First-principles data

- C6H2B2Cl2O4 in No. 2, at 6 gigapascals: vdW-DF2 volume 10.7 Å³ per atom [expt.: C6H2B2Cl2O4 (P-1) at ambient pressure: volume = 13.04 Å³/atom (100 K, diffraction)]